Computed values

Cd5Cu in P4/mmm / HSE06 (remark: doubtful: it relaxed to a cell whose proportions differ from the given one's by over 8%) / computed band gap: 0.00 eV
Cu2GeSTe2 in Imm2, +3% uniaxial strain along [001], other dimensions held / PBEsol / density of states within about 0.2 eV of the Fermi level: 0.279 states/eV per atom / energy relative to the unstrained cell: 4.663 meV/atom / uniaxial stress, positive in tension: 2.116 GPa
ScAlGe in #139 / PBEsol / resistivity times mean free path, ρλ (in the basal plane): 16.12 10⁻¹⁶ Ω m² / resistivity times mean free path, ρλ (along c): 14.82 10⁻¹⁶ Ω m² / Poisson's ratio (Hill average): 0.282 / longitudinal speed of sound in a polycrystal: 5.918 km/s / transverse speed of sound in a polycrystal: 3.259 km/s / elastic Debye temperature: 416.1 K
Rb₂PtSe₂ in #71 / RPA@r2SCAN / energy of formation: -1.05 eV per atom
aluminum vanadate in #63 / TASK (remark: doubtful) / mean electron mass: 2.57 electron masses
Ti₂N₂O in #139 / TM / energy of formation: -1.93 eV per atom
L10 NiFe in #123, +3.6% shear deformation between [001] and [100] / HISS (remark: without LO-TO splitting) / top optical phonon: 287 cm⁻¹
Mg₂GaSi in #38 / r2SCAN / longest distance from Ga to its first shell of neighbours: 2.916 Å
Hf₂WN in #71 / SevenNet-l3i5 (machine-learned potential) / volume: 15.8 Å³ per atom
ZnHgS2 in Pmn21, -0.75% biaxial strain in the (001) plane / PET-OMAD-S (machine-learned potential) (remark: without LO-TO splitting) / top optical phonon: 329 cm⁻¹
Ca4GeTe5 in I4 / r2SCAN (remark: without LO-TO splitting) / top optical phonon: 184 cm⁻¹
Mg3CdTe4 in P-43m, at 2 GPa / PBEsol / computed band gap: 1.97 eV [experiment: Mg3CdTe4 (alloy, F-43m): band gap 2.8 eV (film)]
Li2LaBiSe3S in Pm / r2SCAN / energy of formation: -1.42 eV per atom
selenium in #136 / HSE06+D3(BJ) / volume: 24.9 Å³ per atom [experiment: Se (P21/c): volume 30.13 Å³/atom (diffraction)]
GeO in Pmn21 / optB88-vdW / volume: 16.8 Å³ per atom
InNiBi in #216, same cell size and shape as InNiSb / r2SCAN / density of states within about 0.2 eV of the Fermi level: 0.352 states/eV per atom / mean Fermi velocity: 8.303 10⁵ m/s / largest spin moment on one atom: 0.000 μB
Rb₂ThAu₂S₄ in #12 / r2SCAN / volume: 26.9 Å³ per atom
ZnGa2STe3 in P1 / PBEsol / volume: 27.3 Å³ per atom
Zr₄Mo₄Al₃Ga in #38, biaxial ε_∥ = +1.2%, (001) plane / LDA / density of states within about 0.4 eV of the Fermi level: 0.561 states/eV per atom
Na2TeSOF4 in Cm / PBEsol / energy of formation: -1.77 eV per atom
Ca₂SbN₃ in #15 / PBEsol / volume: 15.7 Å³ per atom
InGaSSe in #160, biaxial ε_∥ = -1%, (0001) plane / rev-vdW-DF2 / computed smallest direct gap: 0.602 eV
Zr₂GeSiO₈ in #12 / r2SCAN / static permittivity: 26.7
Na₂BaSrP₂ in #115 / r2SCAN / volume: 30.9 Å³ per atom
Hf₂ZrN₂ in #12 / PBEsol / volume: 13.8 Å³ per atom
Ag₂Au₃Zn in #123 / r2SCAN / energy of formation: -0.13 eV per atom
carbon dioxide in #72 / r2SCAN / energy of formation: -0.76 eV per atom
Rb₃CO₃F in #176 / PBEsol / elastic constant C11: 53.56 GPa / elastic constant C12: 16.84 GPa / elastic constant C13: 12.07 GPa / elastic constant C33: 27.69 GPa / elastic constant C44: -0.58 GPa / highest zone-centre vibration of the computed cell: 1387 cm⁻¹
HfZr₃H₈ in #139 / OFR2 / density of states within about 0.4 eV of the Fermi level: 0.217 states/eV per atom / energy of mixing from ZrH2 and HfH2 in the I4/mmm structure: -1.514 meV/atom
zinc-blende gallium antimonide, +4.5% shear deformation between [110] and [001] / MACE-MPA-0 (machine-learned potential) / energy relative to the unstrained cell: 6.755 meV/atom / shear stress: 1.607 GPa
Rb₂CdI₃Cl in #71 / PBEsol / energy of formation: -1.35 eV per atom
Sc₂ZnSnN₄ in #6 / PBEsol / volume: 13.8 Å³ per atom